DFT results

non-crystalline Al₂O₃ carrying 7.2 fluorine atoms per nm² of surface, C atom (bonded to H and 2 C; one of 5 alike) of intact adsorbed aniline, 0.90 nm⁻² coverage | PBEsol ΔSCF on r²SCAN+rVV10 geometries (remark: not checked against measurements; one small patch, and a learned potential made the glass; the surface is metastable, as it has a lower form; a bond of the surface opens) | core-level C 1s binding-energy shift (relative to C bonded to H and 2 C in gaseous aniline, 1.39 and 1.39 Å from its heavy neighbours): 0.77 eV
Ni₂Al₃(112̄1) slab in P3̄m1, outer planes as cut: Ni/Al/Al/Ni at depths of 0.0/0.4/0.9/1.3 Å, axes: 4.0 × 4.0 × 4.9 Å | optB88-vdW//rev-vdW-DF2 (remark: not checked against measurements) | surface energy (at mid-range chemical potentials): 2.14 J/m²
interstitial C at the asymmetric 48.9° Σ51 (1 4̄ 0)/(1̄0 2̄ 7) grain boundary in bcc Mo, MLIP stability rank 64/123 (rank 1 most stable), solute coverage 0.81 atoms/nm² | r2SCAN meta-GGA | shortest C-Mo distance: 2.01 Å | Bader charge of the C solute: -1.47 e | Voronoi volume of the C solute: 10.0 Å³
Bi₂Ta₃S₆ in P6₃/mcm, r2SCAN lattice parameters and atomic positions | HSE06 hybrid DFT | mean Fermi velocity: 5.29 ×10⁵ m/s
gaseous Rh(CNMe), name: (methyl isocyanide)rhodium | binary-encounter-Bethe (BEB) theory on Hartree-Fock orbitals with an ωB97M-V threshold (remark: not checked against measurements; Hartree-Fock's electronic state may differ from DFT's) | peak total electron-impact ionization cross section: 11.8 Å² | electron energy at the peak of the ionization cross section: 75 eV
gas-phase DEA process e⁻ + Ga(NCO) → Ga + NCO⁻ | ωB97M-V//ωB97X-D3(BJ) (remark: not checked against measurements) | thermochemical threshold energy at 0 K: 1.11 eV
silylation channel of the gas-phase NbF₅ + SiHCl₃ reaction leading to Nb(SiCl₃)F₄ + HF | ωB97X-D3(BJ) | reaction entropy at 298 K and 1 bar: -10.7 J/(mol K) | zero-point contribution to the reaction enthalpy: -2.5 kJ/mol
gaseous SnCl4(OH2) | PBE0-D3(BJ) | dipole moment: 3.92 D | HOMO energy: -9.10 eV | theoretical HOMO-LUMO gap: 6.13 eV | zero-point energy: 78.0 kJ/mol | standard entropy at 298 K: 436 J/(mol K) | harmonic wavenumber of the strongest infrared band: 476 cm-1
InGaZnO₄ in a low-density amorphous state at 5.53 g/cm³, O atom (bonded to 1 Ga and 2 Zn at 1.83 to 1.90 Å), quenched structure 4, no defects | LAK on r²SCAN geometries (remark: such values missed their lab check; a learned potential made the glass) | quadrupole coupling C_Q of ¹⁷O: 5.00 MHz
β-Si₃N₄(0001) (NH₂: 6.0 nm⁻², NH: 6.0 nm⁻²), etch step (*N)2GeF2 + HCl(g) → (*N)GeClF2 + *NH (HCl breaking the Ge-N back bond; once the site has reacted with 1 HF; Ge in place of the reacting Si atom; the site also has a dative bond to *NH2), 1.50 nm² surface cell | RPBE//r²SCAN+rVV10 (remark: not checked against measurements; a lower adsorbed state, with the proton already passed, may exist; a proton is already shared or passed in the adsorbed state) | adsorption energy before reaction (negative if bound): -0.02 eV
the reaction Ti(NH3)I4* → Ti(NH2)I4* + H* on N/Ti-terminated TiN(100) | rev-vdW-DF2 | N-H distance in the transition state (breaking bond): 1.39 Å | magnitude of the transition state's imaginary frequency (rigid slab): 1421 cm-1 | net Bader charge on the adsorbate in the transition state: -0.62 e | zero-point correction to the forward barrier: -0.16 eV
added aluminum atom in amorphous SiO₂ with OH/Si = 1/6, for q = +3, averaged over cells with only the lowest-energy site of each counted | r2SCAN meta-GGA (remark: this method missed its lab check; the glass is a bond-switching model) | distance from Al to its nearest atom: 1.84 Å
F-doped β-Ga₂O₃ (C2/m, 5.56% of O sites substituted, 3.2×10²¹ cm⁻³), dopants: neutral and periodic, site neighbors: 3 Ga (1 tetrahedral), lattice: undoped r2SCAN, site symmetry: m, SOC: off | TASK on r²SCAN geometries (remark: not checked against measurements; another form is close in energy, and other methods may prefer it) | Fermi level above the conduction band edge (undoped host with as many electrons in rigid bands): 1.813 eV | density of states at the Fermi level (undoped host with as many electrons in rigid bands): 3.6e+21 per eV per cm³
Pt adatom on porous free-standing graphene lacking one six-atom ring, with 6 in-plane O atoms taking the place of the rim atoms, adsorption configuration, supercell of 66 atoms excluding the adatom | r²SCAN+rVV10 | work function (on the atom's side): 4.13 eV
slab model of the tetragonal HfO₂ (112) surface (P42/nmc, free-standing, 8 cation layers), Miller indices refer to a 3.6 × 3.6 × 5.2 Å cell, 1 O per 36 Å² cell on each surface replaced by 2 F each | r²SCAN+rVV10 (remark: not checked against measurements; it may have no barrier to the lower form; only metastable; the k-mesh can miss a band edge) | electron affinity (from the bulk band edge, mean of both faces): 3.95 eV
chlorine at the coincidence-lattice interface between Cu(111) and the C-terminated (1̄1̄1̄) face of cubic 3C-SiC, solute coverage 1 atom per 0.72 nm², 13:9 coincidence cell, 13.9° rotation, SiC strained -1.4% and -1.4% | r2SCAN meta-GGA (remark: not checked against measurements; an idealized interface, with no sites tried inside the SiC) | segregation energy from a substitutional site in bulk Cu (negative if bound) (most stable site): -0.77 eV
a free-standing (110) film of 10 cation layers cut from zinc blende (F-43m) GaN, indexed on a 4.5 × 4.5 × 4.5 Å cell, bare | PBEsol on r²SCAN+rVV10 geometries (remark: not checked against measurements) | surface energy (mean of both faces): 1.94 J/m² | energy relative to the bulk wurtzite (P63mc) phase: 358.3 meV per cation | energy of the crystal that it was cut from relative to the bulk wurtzite (P63mc) phase: 11.9 meV per cation | magnitude of the difference between its faces' vacuum levels: 0.00 eV
GeSi₃ in P4̄m2, Mo on the Ge site (Mo_{Ge}), chemically ordered alloy, elemental reservoirs (Δμ_i = 0 for all species) | r²SCAN with HSE06 band edges (remark: not checked against measurements) | formation energy with Fermi level in mid gap: 2.76 eV | most stable charge with Fermi level in mid gap: 0.00 e
NiBr2 in R-3m | RPBE//rev-vdW-DF2 (remark: open d shells are described poorly without a U; only collinear orders in a small cell were searched) | net magnetic moment per formula unit: 0.00 μB | largest atomic moment: 1.40 μB [experiment: ordered moment 2 μB (for Ni)]
aqueous-phase oxidation, with HO₂⁻ as the oxidant, of the silicon–germanium bond in the Si(OSiH₃)₂(GeH₃)-GeH₃ cluster used to model SiGe under its native oxide, stepwise oxidation mechanism, 3 additional explicit waters, etchant concentration 1 mol/L | ωB97M-V/C-PCM//B3LYP-D4 (remark: this method missed its lab check) | Gibbs energy of the reactant complex relative to the separated reactants (25 °C): 32.0 kJ/mol | Gibbs energy of the intermediate relative to the separated reactants (adduct, 25 °C): -19.4 kJ/mol | Gibbs energy of the second transition state relative to the separated reactants (Ge-O forms, Si-Ge breaks and O-O breaks, 25 °C): 2.4 kJ/mol | Gibbs energy of the product complex relative to the separated reactants (25 °C): -477.0 kJ/mol
gas-phase dissociative electron attachment e⁻ + CuCp(NMe3) → CuCp⁻ + NMe3 | r²SCAN-D4//ωB97X-D3(BJ) (remark: not checked against measurements; a structure keeps a stray imaginary mode) | thermochemical threshold energy at 0 K: 0.73 eV
bare ruthenium(0001), reaction HfCl4 → HfCl3* + Cl* at a full inhibitor layer of trichloro(propyl)silane (bound by Si(nPr)Cl3 → SiC3H7Cl* + 2 Cl*; 1.3 per nm²), less one molecule per cell,, in-plane cell area 1.57 nm², pressure of the gas 10 Pa | transition-state theory on optB88-vdW//r²SCAN+rVV10 (remark: not checked against measurements; an unconfirmed saddle; the inhibitors move aside, over an unknown barrier; with estimated vibrations) | Arrhenius activation energy of the reaction from the adsorbed state (250 °C): 0.21 eV | log10 of the rate constant of the reaction from the adsorbed state in s⁻¹ (250 °C): 11.1 | log10 of the reverse rate constant in s⁻¹ (250 °C): 11.5 | log10 of the forward rate per site in s⁻¹, ignoring the reverse reaction (250 °C): 4.1
silylation channel of the gas-phase SiH₃N(CH₃)₂ + SiH₄ reaction leading to Si₂H₆ + HN(CH₃)₂ | transition-state theory with Eckart tunneling on CCSD(T)//ωB97X-D3(BJ) (remark: not checked against measurements) | log10 of the rate constant in cm³ molecule⁻¹ s⁻¹ (100 °C, high-pressure limit): -38.0 | log10 of the rate constant in cm³ molecule⁻¹ s⁻¹ (200 °C, high-pressure limit): -32.7 | log10 of the rate constant in cm³ molecule⁻¹ s⁻¹ (300 °C, high-pressure limit): -29.1 | log10 of the rate constant in cm³ molecule⁻¹ s⁻¹ (400 °C, high-pressure limit): -26.6
isolated Ge⁰–Ba⁰ atom pair, zero of energy at infinitely separated atoms, lowest electronic state obtained | scalar-relativistic LDA (remark: not checked against measurements) | interaction energy (1.3 Å apart): 60.30 eV | interaction energy (1.4 Å apart): 40.42 eV | interaction energy (1.5 Å apart): 26.77 eV | interaction energy (1.6 Å apart): 17.41 eV | interaction energy (1.8 Å apart): 6.643 eV | interaction energy (2 Å apart): 1.667 eV